Simulation summary

When rhombohedral intermetallic Ca₂Ag₃Ga (R-3m, rhombohedral) is calculated with OFR2 (remark: doubtful: it includes the strain energy of another functional's geometry), the formation energy is -0.30 eV/atom.

When Au3Sn (Imm2) is calculated with GGA-PBEsol, the formation energy is -0.05 eV/atom.

When orthorhombic Au₂Cs₂SeTe (Amm2, orthorhombic) (superlattice period 1 + 1) is calculated with PET-OMAD-S (machine-learned potential), the formation energy is -0.65 eV/atom.

When gamma AlTi is calculated with r2SCAN+SOC, the formation energy is -0.45 eV/atom. As measured, it has a formation enthalpy of -72.7 kJ/mol.

We ran LDA on tetragonal rubidium manganese bromide (Rb₂MnBr₄) (I4/mmm, tetragonal) (remark: not the ground state) and found that its formation energy is -1.66 eV/atom.

We ran r²SCAN on Nb2C (P-3m1) and found that its formation energy is -0.63 eV/atom. Experiment gives Nb2C (phase not stated) a formation enthalpy of -45.4 kcal/mol (298 K).

We ran GGA-PBEsol on tetragonal intermetallic TiPtCuAu (I-4m2, tetragonal) and found that its formation energy is -0.47 eV/atom.

We ran GGA-PBEsol on Mn2FeIr2CoAlGa (Pmm2) (1 + 1 superlattice) and found that its formation energy is -0.32 eV/atom.

When orthorhombic Al₂Ca₂Ga₂GeSn (Cmmm, orthorhombic) (superlattice period 1 + 1) is calculated with r2SCAN+D3(BJ) (remark: doubtful: it includes the strain energy of another functional's geometry), the formation energy is -0.24 eV/atom.

We ran LDA on ZrTiTa2V4Ge4 (Pmm2) (2 + 2 superlattice) (remark: doubtful: it includes the strain energy of another functional's geometry) and found that its formation energy is -0.54 eV/atom.

When rhombohedral cadmium mercury sulfide (CdHgS₂) (R3m, rhombohedral) is calculated with GGA-PBEsol, the formation energy is -0.40 eV/atom.

We ran HSE on monoclinic hafnium titanium cobalt boride (HfTiCo₂B₆) (C2/m, monoclinic) (superlattice period 2 + 2) (remark: doubtful: it includes the strain energy of another functional's geometry) and found that its formation energy is -0.63 eV/atom.

We ran HSE on rhombohedral silver indium selenide (AgInSe₂) (R3m, rhombohedral) (remark: doubtful: it includes the strain energy of another functional's geometry) and found that its formation energy is -0.46 eV/atom. Experiment gives AgInSe2 (I-42d) a formation enthalpy of -241.8 kJ/mol, or -0.6265 eV/atom.

When orthorhombic intermetallic YSn (Cmcm, orthorhombic) is calculated with AM05 (remark: doubtful: it includes the strain energy of another functional's geometry), the formation energy is -0.82 eV/atom.

We ran r²SCAN on Mn2FeNi (Cmmm) (remark: doubtful: it includes the strain energy of another functional's geometry) and found that its formation energy is 0.37 eV/atom.

When YCo2Si (Cmcm) is calculated with SevenNet-0 (machine-learned potential), the formation energy is -0.63 eV/atom.

When orthorhombic cesium copper silver iodide (Cs₃CuAgI) (Pmma, orthorhombic) (superlattice period 2 + 2) is calculated with MACE-MPA-0 (machine-learned potential), the formation energy is -0.37 eV/atom.

We ran LDA on tetragonal intermetallic Zr₄RhFe (I422, tetragonal) (remark: doubtful: it includes the strain energy of another functional's geometry) and found that its formation energy is -0.36 eV/atom.

We ran GGA-PBEsol on rhombohedral As₂Cu₂GeSiTe₂ (R3m, rhombohedral) (superlattice period 2 + 2) and found that its formation energy is 0.01 eV/atom.

When orthorhombic Cl₂NP (Cmc2₁, orthorhombic) is calculated with r2SCAN+D3(BJ), the formation energy is -0.79 eV/atom. In experiments on P4N4Cl8 (phase not stated), the formation enthalpy is -259.2 kcal/mol (relative to white phosphorus).

When Ir4In3Pb3 (P2/m) (1 + 1 superlattice) is calculated with LAK (remark: doubtful: it includes the strain energy of another functional's geometry), the formation energy is 0.10 eV/atom.

We ran GGA-PBEsol on Zr6Si2BC (C2/m) (1 + 1 superlattice) and found that its formation energy is -0.77 eV/atom.

When trigonal Hg₅Se₂Te₄Zn (P3m1, trigonal) is calculated with vdW-DF3-opt2, the formation energy is -0.14 eV/atom.

We ran PBEsol+D3(BJ) on monoclinic AgAuBr₂CuI₂ (C2, monoclinic) (superlattice period 1 + 1) (remark: doubtful: it includes the strain energy of another functional's geometry) and found that its formation energy is -0.29 eV/atom.

When orthorhombic intermetallic TaWRh₄Ni₂ (Amm2, orthorhombic) (superlattice period 1 + 1) is calculated with r²SCAN, the formation energy is -0.36 eV/atom.

We ran rMS-RPBEl on rhombohedral intermetallic Pd₃Cu₂ (R-3m, rhombohedral) (remark: doubtful: it includes the strain energy of another functional's geometry) and found that its formation energy is -0.03 eV/atom.

When orthorhombic intermetallic CaCo₂Ga₂ (Fddd, orthorhombic) is calculated with GGA-PBEsol, the formation energy is -0.25 eV/atom.

When RuIrNi4Al2C (P4mm) (1 + 1 superlattice) is calculated with SCAN+rVV10, the formation energy is -0.37 eV/atom.

We ran r²SCAN on tetragonal cobalt palladium nickel germanide (CoPdNi₆Ge₄) (P4mm, tetragonal) (superlattice period 2 + 2) and found that its formation energy is -0.24 eV/atom.

When orthorhombic intermetallic FeCo₃Ga₂ (Cmmm, orthorhombic) is calculated with r²SCAN (remark: doubtful: it includes the strain energy of another functional's geometry), the formation energy is -0.21 eV/atom.

We ran GGA-PBEsol on tetragonal intermetallic Hf₂Ta₂WRu (P4/mmm, tetragonal) (superlattice period 1 + 1) and found that its formation energy is -0.26 eV/atom.

We ran GGA-PBEsol on tetragonal CaLaSeTe (P4/mmm, tetragonal) (superlattice period 3 + 3) and found that its formation energy is -1.77 eV/atom.